Computed values

Q: What does DFT-PBE give for YMoSe3 (P3m1) (+1.2% biaxial strain in the (0001) plane)?
A: The computed band gap is 0.00 eV.

Task: estimate the DFT-PBE result for Ca4Co4GeSi2 (Cmcm, orthorhombic).
Answer: energy of formation -0.39 eV/atom

Q: What does DFT-PBE give for a sheet of MgO?
A: The electron affinity is 1.99 eV.

Q: What does BLYP give for Ga-I (-4.5% biaxial strain in the (001) plane)?
A: The density of states within about 0.2 eV of the Fermi level is 0.312 states/eV per atom, the energy relative to the unstrained cell is 19.13 meV/atom and the mean in-plane stress, positive in tension is -2.522 GPa.

Q: What does DFT-PBEsol give for BaSeO4 (F-43m, cubic) (at 10 GPa)?
A: The computed band gap is 3.52 eV.

Task: estimate the DFT-PBE result for delta-TiH2 (at 9 GPa).
Answer: volume 6.8 Å³/atom
In experiments on TiH2 (Fm-3m) at ambient pressure, the volume is 7.25 Å³/atom (diffraction).

Task: estimate the PBE+D4 result for Li2TeO3 (Cmm2, orthorhombic).
Answer: mean electron mass 0.86 m_e

Q: What does PBE+D3(BJ) give for a 2D sheet of Bi2Te2Se (+1% biaxial strain in its plane) (remark: doubtful)?
A: The ionization energy is 5.97 eV.

Task: estimate the PBE+D3(BJ) result for CuS2 (Pa-3) (started as P21).
Answer: density 4.512 g/cm³, mean distance to the nearest neighbour 2.158 Å, lattice constant a 5.728 Å and shortest distance from Cu to another atom 2.425 Å
In the lab, CuS2 (Pa-3) shows a density of 4.24 g/cm³ (pyrite type) and a = 5.79 Å (pyrite).

Task: estimate the SCAN result for Sc3Ge2N3O4 (I-4m2, tetragonal).
Answer: hole mass (harmonic mean over directions) 1.134 m_e

Task: estimate the DFT-PBE result for a sheet of Sb2Te3 (+0.8% uniaxial strain along a shortest lattice vector).
Answer: ionization energy 5.03 eV

Task: estimate the rVV10 result for the tungsten platinum selenide WPtSe4 (P2/m, monoclinic).
Answer: density 8.511 g/cm³, mean distance to the nearest neighbour 2.572 Å, lattice constant a 5.651 Å, lattice constant b 3.615 Å, lattice constant c 6.639 Å and β of the conventional cell 91.74 °

Q: What does PET-OMat-S (machine-learned potential) give for ZrNb5CN5 (P4mm, tetragonal)?
A: The volume is 11.4 Å³/atom.

Task: estimate the DFT (r2SCAN) result for Na2MnO3 (C2/m) (remark: not the ground state).
Answer: net moment 0.50 μB/atom

Q: What does DFT (LDA) give for MgZn2SSe2 (P3m1, trigonal)?
A: The volume is 22.3 Å³/atom.

Task: estimate the MACE-MPA-0 (machine-learned potential) result for Ba2SrHf3O9 (P-3m1).
Answer: lowest optical phonon at the zone centre (negative if imaginary) -67.86 cm⁻¹

Task: estimate the DFT-PBEsol result for ilmenite-type MgSnO3 (-1.5% biaxial strain in the (0001) plane, other dimensions held).
Answer: computed smallest direct gap 3.125 eV

Task: estimate the DFT (LDA) result for CdP2SnS6 (R-3) (R-3 order with 100% unlike pairs) (remark: doubtful: it includes the strain energy of another functional's geometry).
Answer: energy relative to the R3 order 2.615 meV/atom

Q: What does GW (G0W0@PBE) give for 2H ε-GaSe?
A: The computed smallest direct gap is 1.649 eV.
As measured, it has a smallest direct gap of 2.02 eV (2H epsilon layered hexagonal, 300 K, optical absorption).

Task: estimate the DFT-PBE result for the potassium yttrium sulfide KYS2 (R-3m, rhombohedral).
Answer: volume 26.2 Å³/atom
Experimentally, it has a volume of 25.54 Å³/atom (293 K, diffraction).

Q: What does DFT (r2SCAN) give for the strontium molybdenum vanadium oxide Sr5MoV4O15 (C2/m, monoclinic)?
A: The computed gap between filled and empty bands at the mesh's k-points, which can be wider than the band gap (0 if under 0.1 eV) is 0.00 eV.

Task: estimate the rVV10 result for the hafnium titanium molybdenum silicide HfTi2MoSi8 (Pm, monoclinic).
Answer: computed band gap 0.00 eV

Q: What does DFT-PBEsol give for Sr6CN2Te (P4/mmm) (at 6 GPa)?
A: The change in volume is -9.651 %.

Q: What does DFT-PBEsol give for Zn3SSe2 (P3m1, trigonal)?
A: The computed band gap is 1.32 eV.